Computed values

At the PBE+U level, tetragonal MgMn4O9 (P4/n) shows a ΔEf of -1.7 eV atom⁻¹. According to DFT (PBE), Tm2Fe3Ge3 (Amm2) has a cell volume per atom of 17 A^3/atom. According to hybrid DFT (HSE06), an isolated sheet of Sc2Sn2S5 has a computed smallest direct gap of 1.291 eV. At the SevenNet-0 (machine-learned potential) level, stannite Cu2MnSnSe4 (+3.6% shear strain between [001] and [100]) shows a total energy per atom referenced to zero strain of 1.747 meV/atom and a shearing stress (τ) of 0.639 GPa. At the DFT (PBEsol) level, a sheet of GeSb2Te4 (-1% biaxial strain in its plane) shows a computed band gap of 0.4 eV. At the PBE0 level, rhombohedral AlGaO3 (R3c) (+1.2% biaxial strain in the (0001) plane) shows a computed band gap of 6.6 eV. When AlGaO3 (alloy, R-3c) is measured, the band gap is 6.45 eV (film, XPS energy-loss onset). At the RPBE level, trigonal SnSi2CGe2 (P3m1) (at 10 GPa) shows a computed band gap of 0.0 eV. At the MACE-MPA-0 (machine-learned potential) level, hexagonal Nb4Al3C6 (P63/mmc) shows a B0 of 257 GPa. According to PW91, trigonal NaBiTe2 (P3m1) has a me* of 0.88 m_0. According to HSE06@PBE, orthorhombic Mg2ZnO3 (Immm) has a computed smallest direct gap of 4.939 eV. At the DFT (PBEsol) level, tetragonal GeSi2N4 (I-42d) shows a computed band gap of 3.1 eV. At the vdW-DF-C09 level, orthorhombic Sr2RuO2S2 (Imm2) shows a ΔEf of -1.8 eV atom⁻¹.